DFT results

orthorhombic Sm4GaSbS9 (#41) by optB86b-vdW => a-axis lattice constant 13.654 Å, b lattice parameter 13.967 Å, c-axis lattice parameter 14.193 Å [experimental value: a = 13.64, b = 13.983, c = 14.166 Å (293 K, diffraction, on the paper's own axes)]
B2 ScCu (Pm-3m) by vdW-DF3-opt2 => a-axis lattice constant 3.227 Å [experimental value: a = 3.256 Å (CsCl type, 298 K)]
3C-SiC by vdW-DF-cx => a-axis lattice constant 4.369 Å [experimental value: a = 4.359 Å (cubic, 300 K)]
CdCr2S4 thiospinel by r²SCAN+D3 (remark: D3 may have made this false) => a-axis lattice constant 10.225 Å [experimental value: a = 10.21 Å (spinel)]
Cu2ZnSnS4 (I-4) by PBEsol => a-axis lattice constant 5.375 Å, c-axis lattice parameter 10.758 Å [experimental value: a = 5.455, c = 10.88 Å]
demicheleite-(Br) (BiSBr) (#62) by MS2 => a-axis lattice constant 8.227 Å, b lattice parameter 4.034 Å, c-axis lattice parameter 10.253 Å [experimental value: a = 8.155, b = 4.064, c = 9.86 Å (powder X-ray diffraction, on the paper's own axes)]
hexagonal EuIn2As2 (#194) by PBE+D3 => a-axis lattice constant 4.223 Å, c-axis lattice parameter 17.667 Å [experimental value: a = 4.207, c = 17.849 Å (hexagonal, single crystal, 150 K, single-crystal X-ray diffraction)]
spinel ZnMn2O4 by LAK => a-axis lattice constant 5.764 Å, c-axis lattice parameter 9.366 Å [experimental value: a = 5.75, c = 9.17 Å (hetaerolite)]
cubic Ba4Cu3Ge20 (#223) by vdW-DF2 => a-axis lattice constant 11.206 Å [experimental value: a = 10.676 Å (diffraction)]
sulvanite Cu3NbSe4 (P-43m) by vdW-DF-cx => a-axis lattice constant 5.601 Å [experimental value: a = 5.654 Å (powder)]
ScAlO3 perovskite by r²SCAN+D4 => a-axis lattice constant 5.212 Å, b lattice parameter 7.188 Å, c-axis lattice parameter 4.916 Å [experimental value: a = 5.231, b = 7.2, c = 4.936 Å (293 K, diffraction, on the paper's own axes)]
KI (Fm-3m) by HSE06 => a-axis lattice constant 7.147 Å [experimental value: a = 7.06 Å]
orthorhombic Ag2SO4 (Fddd) by SCAN => a-axis lattice constant 5.521 Å, b lattice parameter 11.010 Å, c-axis lattice parameter 12.481 Å [experimental value: a = 5.796, b = 10.224, c = 12.667 Å (diffraction, on the paper's own axes)]
eta-TiNi3 (P63/mmc) by RPBE => a-axis lattice constant 5.153 Å, c-axis lattice parameter 8.405 Å [experimental value: a = 5.093, c = 8.276 Å (η, D0_24)]
orthorhombic EuCdGeS4 (#40) by BEEF-vdW => a-axis lattice constant 10.410 Å, b lattice parameter 10.349 Å, c-axis lattice parameter 6.555 Å
tetragonal NdAlGe (#109) by BLYP => a-axis lattice constant 4.371 Å, c-axis lattice parameter 14.820 Å [experimental value: a = 4.226, c = 14.604 Å (tetragonal LaPtSi type, 20 K, neutron powder diffraction)]